First-principles data

Task: estimate the r2SCAN with HSE06 band edges result for H_i in monoclinic Cu2CdGeSeS3 (Cm, monoclinic) (growth conditions most conducive to defect formation).
Answer: E_form at the VBM (q = +1) 0.86 eV and E_form at the VBM (q = -1) 3.16 eV

Q: What does r2SCAN give for a (01-12)-oriented rhombohedral CaGa2As2 surface (R-3m, rhombohedral) (terminated by a half layer of Ca over Ga)?
A: The outward relaxation of surface Ca atoms relative to the slab center is -0.42 Å.

Q: What does r2SCAN give for the dilute limit of Sb doping in η-AuSn4 (Ccce, orthorhombic) (remark: it replaces Sn)?
A: The ΔH_sol at saturation is 0.21 eV and the ΔV on adding the solute is 2.4 Å³ per solute atom.

Task: estimate the HSE06 result for the (H_i–Li_Ga) defect complex in GaN.
Answer: net magnetic moment of the defect with charge +1 2 μB, net magnetic moment of the defect with charge 0 1 μB and net magnetic moment of the defect with charge -1 0 μB

Task: estimate the r2SCAN with HSE06 band edges result for Cd_Tl in rhombohedral TlCd(NO2)3 (R3, rhombohedral) (in equilibrium with the host's decomposition products).
Answer: defect formation energy E^f for a mid-gap Fermi level 1.65 eV

Q: What does HSE06 give for Bi vacancy in ErBi2O4Cl (P4/mmm) (remark: 4f levels left out)?
A: The (3-/0) thermodynamic transition level above the valence band edge is 1.19 eV and the (3-/0) thermodynamic transition level below the conduction band edge is 1.26 eV.

Task: estimate the r2SCAN result for a (011)-oriented orthorhombic Ta2NbW3Mo6 surface (Immm, orthorhombic) (terminated by a half layer of Nb over Mo).
Answer: outward relaxation of surface Nb atoms relative to the slab center -0.20 Å

Task: estimate the HSE06 result for Sr vacancy in SrCa3Hf4O12 (Pm) (remark: further charges may be stable).
Answer: (2+/3+) thermodynamic transition level above the valence band edge 0.48 eV, (2+/3+) thermodynamic transition level below the conduction band edge 5.59 eV, (2-/2+) thermodynamic transition level above the valence band edge 1.16 eV and (2-/2+) thermodynamic transition level below the conduction band edge 4.91 eV

Measurements on PtSi (Pnma) find a work function of 5.4 eV (300 K).
Task: estimate the r2SCAN result for a (100)-oriented tetragonal PtSi surface (P4/nmm, tetragonal) (terminated by a half layer of PtSi over PtSi).
Answer: E_vac − EF 5.03 eV

Task: estimate the r2SCAN result for trigonal YbAl2Ge2 (P-3m1, trigonal).
Answer: ΔEf -0.50 eV per atom

Task: estimate the r2SCAN+rVV10 result for the (001) surface of LiSrSb (Pnma) (ending in Sr over Sb, from the bulk band edges).
Answer: electron affinity (EA) 1.26 eV

Q: What does r2SCAN give for the (010) surface of CaTa2O6 (C2/m) (ending in CaTa2O6 over CaTa2O6)?
A: The E_surf is 1.13 J m-2.

Task: estimate the r2SCAN+rVV10 result for a (10-11)-oriented trigonal BaMg2Bi2 surface (P-3m1, trigonal) (terminated by Mg over Bi, from the bulk band edges).
Answer: ionization potential 3.75 eV

In experiments on MoSCl3 (C2/c), the volume is 23.46 Å³/atom (293 K, diffraction).
Task: estimate the r2SCAN+U+rVV10 result for monoclinic MoSCl3 (C2/c, monoclinic).
Answer: cell volume per atom 24.0 Å³/atom

Task: estimate the r2SCAN with HSE06 band edges result for Ti_Ta in alpha-BiTaO4 (remark: further charges may be stable).
Answer: (-/2+) thermodynamic transition level above the valence band edge 1.02 eV and (-/2+) thermodynamic transition level below the conduction band edge 3.43 eV

Task: estimate the r2SCAN with HSE06 band edges result for La on Sr's site in SrZnPF (P4/nmm) (in the growth that favours it most) (remark: further charges may be stable).
Answer: defect formation energy E^f for a mid-gap Fermi level -0.14 eV